First-principles data

Crystal & Space group & Case & expt. & Functional & Volume [Å³ per atom] \\
\hline
rhombohedral Na₄Tl₂CSe & R3̄m & - & - & MACE-MPA-0 (machine-learned potential) & 25 \\
trigonal YAl₂Si₂ & P3̄m1 & P = 6 GPa & YAl2Si2 (P-3m1) at ambient pressure: volume = 20.06 Å³/atom (diffraction) & PBEsol & 18 \\
orthorhombic Cr₄CN₃ & Pmmm & - & - & PBEsol & 8 \\
LaYH6O6 & P-6 & - & - & LAK & 10 \\
monoclinic Sn₂GeAs₄ & P2₁/m & - & - & PBE & 32 \\
monoclinic Ag₅CuSn₂ & P2₁/m & uniaxial strain ∥ [001]: +2.4% & - & PBEsol & 18 \\
tetragonal Pt₂CuAl & P4/mmm & - & - & r2SCAN & 14 \\
trigonal ordered In₀.₅Ga₀.₅As & P3m1 & - & - & r2SCAN & 26 \\
hexagonal In₂PI & P6̄m2 & - & - & rev-vdW-DF2 & 37 \\
monoclinic ordered Hf₀.₅Ti₀.₅B & P2₁/m & -1% (001) biaxial strain & - & PBE & 12 \\
Ga4TeSe2S & R3m & - & - & LDA & 24 \\
B2 nickel monoaluminide & Pm3̄m & uniaxial strain ∥ [111]: +1% & unstrained NiAl (Pm-3m): volume = 11.96 Å³/atom (diffraction) & PBEsol & 12 \\
Be2Ir4GaAl & R-3m & -1.6% biaxial strain in the (0001) plane & - & PBEsol & 12 \\
orthorhombic CdZn₂Te₃ & C222₁ & +0.75% (100) biaxial strain & - & PET-OMAD-S+D3(BJ) (machine-learned potential) & 29 \\
Cd5ZnS2Se4 & P3m1 & - & - & PBE+D3 & 26 \\
monoclinic Au₂Cu₃NiSn₂ & Pm & - & - & PBE & 16 \\
rhombohedral GeSb₂Se₂Te₂ & R3̄m & - & - & SevenNet-l3i5 (machine-learned potential) & 28 \\
wurtzite InAs & P63mc & - & InAs (F-43m): volume = 27.79 Å³/atom (diffraction) & GFN1-xTB (tight binding) & 28 \\
CuAu-ordered GaAs₀.₅P₀.₅ & - & +1% (001) biaxial strain & - & GFN1-xTB (tight binding) & 23 \\
orthorhombic Fe₂PtNi & Cmmm & - & - & LDA & 12 \\
orthorhombic lanthanum aluminate & Imma & +1.2% (001) biaxial strain & unstrained LaAlO3 (Pm-3m): volume = 11.08 Å³/atom (diffraction) & PBEsol & 11 \\
trigonal ordered Ge₀.₅Si₀.₅P & P3m1 & - & - & PET-OMat-S+D3(BJ) (machine-learned potential) & 23 \\
orthorhombic HTiS₂ & Cmcm & - & - & r2SCAN & 15 \\
hexagonal HfV₄C₃ & P6₃/mmc & uniaxial strain ∥ [0001]: +2% & - & PBEsol & 11 \\
orthorhombic YAuTi₂O₆ & Pmn2₁ & - & - & r2SCAN & 12 \\
cubic Ni₄TiGeO₈ & F4̄3m & +2.25% (111) biaxial strain & - & PBEsol & 10 \\
cubic Sr₂TiNbO₆ & Fm3̄m & uniaxial strain ∥ [110]: +0.5% & - & PBEsol & 12 \\
marcasite-type iron diselenide & Pnnm & - & volume = 16.52 Å³/atom (198 K, diffraction) & PET-OMat-S+D3(BJ) (machine-learned potential) & 16 \\
MoPt2-type VNi₂ & - & uniaxial strain ∥ [100]: +4.5% & unstrained VNi2 (Immm): volume = 11.57 Å³/atom (diffraction) & PET-OMAD-S (machine-learned potential) & 11 \\
SiO2 & C2221 & +1% biaxial strain in the (001) plane & unstrained SiO2 (C2221): volume = 15.08 Å³/atom (diffraction) & BKS (force field) & 15 \\
trigonal ordered W₀.₃₇₅Mo₀.₆₂₅N & P3m1 & - & - & PET-OMat-S (machine-learned potential) & 10 \\
tetragonal titanium digermanide & I4/mmm & - & TiGe2 (Fddd): volume = 15.97 Å³/atom (diffraction) & r2SCAN & 16 \\